We ran PBEsol on Cu2 Ga1 Mn1 Se4 [No. 121] and found that its magnetic moment is 0.50 μB per atom. We ran HSE06 on Co5 Ni1 Pt4 [No. 47] and found that its magnetic moment is 1.28 μB per atom. We ran PBEsol on Cl3 Cr1 F1 Tl2 [No. 71] (remark: doubtful: it relaxed to a cell whose proportions differ from the given one's by over 8%) and found that its magnetic moment is 0.57 μB per atom. As measured, Co1 Pd3 (phase not stated) at ambient pressure has a saturation moment per atom of 0.84 μB. When Co1 Pd3 [No. 166] (at a pressure of 15 GPa) is calculated with OFR2, the magnetic moment is 0.72 μB per atom. When Ba2 Fe1 Pb1 S6 [No. 123] is calculated with SCAN+rVV10, the magnetic moment is 0.40 μB per atom. When Ca1 Cl4 I2 Rb1 V1 [No. 5] (ferromagnetic) is calculated with r²SCAN, the magnetic moment is 0.22 μB per atom. When Ga3 Mn1 Y2 Zn4 [No. 115] is calculated with SCAN, the magnetic moment is 0.40 μB per atom. We ran WC on Ba1 In1 Ni4 O7 [No. 216] (collinear uudd ordering) and found that its magnetic moment is 0.00 μB per atom. When Cs1 K2 Mn1 Se4 [No. 121] (parallel spins) is calculated with MS1, the magnetic moment is 0.25 μB per atom. When Ag6 Au2 Mn1 [No. 2] (-1% strain applied along the [100] axis) is calculated with WC, the magnetic moment is 0.47 μB per atom. We ran r2SCAN+rVV10 on Fe1 Ga2 Hf1 [No. 63] and found that its magnetic moment is 0.44 μB per atom. We ran PBEsol+SOC on Ag1 Ca2 Cu1 Mn1 O2 S2 [No. 119] and found that its magnetic moment is 0.43 μB per atom. When Co4 Fe1 Ni5 [No. 123] (using the Mn5FeCo4 cell parameters) is calculated with LDA, the magnetic moment is 1.26 μB per atom. We ran LDA+U on Mg1 Mn1 O3 [No. 63] (remark: not the ground state) and found that its magnetic moment is 0.60 μB per atom. When Fe1 O6 Ru1 Sr2 [No. 12] is calculated with BEEF-vdW (remark: doubtful: the result may owe much to the strain of another method's geometry), the magnetic moment is 0.71 μB per atom. Measurements on ErAl2 (Fd-3m) find a net moment of 2.57 μB/atom (in a field of 7 T along [111], at 2 K, by dc magnetometry, on a single crystal). When MgCu2-type ErAl2 (biaxial ε∥ = +1.6%, (001) plane) is calculated with PBEsol, the magnetic moment is 0.83 μB per atom.